## Ni2ZnCu (space group Fm-3m), (110) surface, 6.0 Å film
DFT-LDA results
WF: 5.18 eV

## tetragonal MoO2(001) surface, 4.7 Å thick
GGA-PBEsol results
WF: 3.17 eV
lab value: MoO2 (P21/c): work function 5.9 eV (photoemission spectroscopy)

## TaTe2 (space group P63/mmc, no. 194), 2D sheet, 1-layer
optB88-vdW results
WF: 3.87 eV

## WTe2 (space group Pmn21), sheet, 1 layer
PBE+D3(BJ) results
WF: 4.33 eV
lab value: WTe2 (Pmn21): work function 4.9 eV ((001) face, laser ARPES)

## Tl3Pb (space group P63/mmc), (0001) surface, 5.6 Å film
DFT-LDA results
WF: 4.25 eV

## NiSi, (001) film, about 8 Å thick, with Ge for the outermost Si
WC results
WF: 4.59 eV

## GaSe(10-10) surface (space group P63/mmc, no. 194), 16.3 Å thick
r²SCAN results
WF: 4.94 eV
lab value: GaSe (P-6m2): work function 5.2 eV (ultraviolet photoemission in ultrahigh vacuum)

## Co2B(101) surface (space group I4/mcm, no. 140), 4.8 Å thick
GGA-PBEsol results
WF: 4.89 eV